Simulation summary

Gd2CuO4 (space group I4/mmm) was studied in DFT (r2SCAN), where its largest atomic moment equals 6.85 μB, its magnetisation equals 0.00 T and its lead of parallel spins over the best other order equals -27 meV per magnetic atom.
CoMoF6 (space group R-3, no. 148) was studied in r2SCAN+U (remark: the magnetic order is undecided), where its largest atomic moment equals 2.65 μB and its magnetisation equals 0.11 T.
Within DFT (r2SCAN), V6FeP (space group I4/mmm, no. 139) is found to have a largest atomic moment of 2.19 μB, a magnetisation of 0.08 T, a size of the spin polarisation at Fermi level of 28 % and a lead of parallel spins over the best other order of 13 meV per magnetic atom.
Within DFT (r2SCAN), Eu2BeSi3 (space group Fmmm, no. 69) is found to have a largest atomic moment of 6.78 μB, a magnetisation of 1.37 T, a size of the spin polarisation at Fermi level of 41 % and a lead of parallel spins over the best other order of 6 meV per magnetic atom.
K2NiF4-type K2CoF4 (space group I4/mmm, no. 139) was studied in DFT (r2SCAN), where its largest atomic moment equals 2.58 μB and its magnetisation equals 0.00 T.
BaFe3TiO7 (space group P312, no. 149) was studied in r2SCAN+U, where its largest atomic moment equals 3.67 μB, its magnetisation equals 0.00 T and its lead of parallel spins over the best other order equals -162.9 meV per magnetic atom.
LiSrLa3FeO8 (space group Amm2) was studied in r2SCAN+U, where its largest atomic moment equals 3.15 μB, its magnetisation equals 0.00 T and its lead of parallel spins over the best other order equals -9 meV per magnetic atom.
CsMnCl3 (space group R-3m, no. 166) was studied in r2SCAN+U+rVV10, where its largest atomic moment equals 4.47 μB, its magnetisation equals 0.00 T and its lead of parallel spins over the best other order equals -29 meV per magnetic atom.
CrSBr (space group P42/mmc, no. 131) was studied in DFT-PBE, where its largest atomic moment equals 2.71 μB, its magnetisation equals 0.00 T and its lead of parallel spins over the best other order equals -1 meV per magnetic atom. Experimentally, CrSBr (orthorhombic FeOCl-type, Pmmn) has an ordered moment of 3.09 μB (for Cr, 1.8 K, neutron powder diffraction). Experimentally, CrSBr (orthorhombic layered van der Waals, Pmmn) has a saturation moment per atom of 0.9167 μB (single crystal, in a saturating field, magnetization).
Within DFT (r2SCAN), LaYMn6Si5 (space group I4mm, no. 107) is found to have a largest atomic moment of 3.63 μB, a magnetisation of 0.00 T, a size of the spin polarisation at Fermi level of 0.0 % and a lead of parallel spins over the best other order of -116 meV per magnetic atom.
MnNi3Al2 (space group P-3m1) was studied in DFT (r2SCAN), where its largest atomic moment equals 3.61 μB, its magnetisation equals 0.00 T, its size of the spin polarisation at Fermi level equals 0.0 % and its lead of parallel spins over the best other order equals -13 meV per magnetic atom.
MoCrReB6 (space group P3m1, no. 156) was studied in DFT (r2SCAN), where its largest atomic moment equals 0.39 μB, its magnetisation equals 0.00 T, its size of the spin polarisation at Fermi level equals 0.0 % and its lead of parallel spins over the best other order equals -4 meV per magnetic atom.
Within r2SCAN+U, MnV2O6 (space group C2/c, no. 15) is found to have a largest atomic moment of 4.11 μB, a magnetisation of 0.46 T and a lead of parallel spins over the best other order of 3 meV per magnetic atom.
Within DFT (r2SCAN), MnFe2NiB2 (space group Fmm2, no. 42) is found to have a largest atomic moment of 2.85 μB, a magnetisation of 1.66 T, a size of the spin polarisation at Fermi level of 37 % and a lead of parallel spins over the best other order of 85.4 meV per magnetic atom.
Within r2SCAN+rVV10, Na2C6O (space group P-3m1, no. 164) (remark: the magnetic order is undecided) is found to have a largest atomic moment of 0.09 μB, a magnetisation of 0.01 T, a size of the spin polarisation at Fermi level of 84 % and a lead of parallel spins over the best other order of 3.6 meV per magnetic atom.
Within r2SCAN+U, NaLaCoWO6 (space group P21) is found to have a largest atomic moment of 2.61 μB, a magnetisation of 0.00 T and a lead of parallel spins over the best other order of -4 meV per magnetic atom.
Within r2SCAN+U, Li3Ni4O8 (space group C2/m) is found to have a largest atomic moment of 0.97 μB, a magnetisation of 0.09 T and a lead of parallel spins over the best other order of -5 meV per magnetic atom.
Ce2Mn2Cu9Zn6 (space group R-3m, no. 166) was studied in DFT-PBE, where its largest atomic moment equals 3.12 μB, its magnetisation equals 0.00 T and its size of the spin polarisation at Fermi level equals 0.0 %.
ZnMn6O7 (space group R-3m) was studied in r2SCAN+U, where its largest atomic moment equals 4.26 μB, its magnetisation equals 0.00 T and its lead of parallel spins over the best other order equals -60 meV per magnetic atom.
Within DFT (r2SCAN), NpAsTe (space group P21/m) is found to have a largest atomic moment of 3.72 μB, a magnetisation of 0.00 T, a size of the spin polarisation at Fermi level of 0.0 % and a lead of parallel spins over the best other order of -177 meV per magnetic atom.
Within DFT (r2SCAN), ReMnGe3 (space group P-4c2, no. 116) is found to have a largest atomic moment of 2.94 μB, a magnetisation of 0.30 T, a size of the spin polarisation at Fermi level of 100 % and a lead of parallel spins over the best other order of 125 meV per magnetic atom.
Within DFT (r2SCAN), EuPt3B (space group Fd-3m) is found to have a largest atomic moment of 6.61 μB, a magnetisation of 0.88 T, a size of the spin polarisation at Fermi level of 58 % and a lead of parallel spins over the best other order of 8 meV per magnetic atom.
Gd4Ag15In5 (space group R3m) was studied in DFT (r2SCAN) (remark: the magnetic order is undecided), where its largest atomic moment equals 7.30 μB, its size of the spin polarisation at Fermi level equals 55 % and its lead of parallel spins over the best other order equals 0.0 meV per magnetic atom.
Lu2CuO4 (space group I4/mmm, no. 139) was studied in DFT (r2SCAN), where its largest atomic moment equals 0.48 μB, its magnetisation equals 0.00 T and its lead of parallel spins over the best other order equals -50 meV per magnetic atom.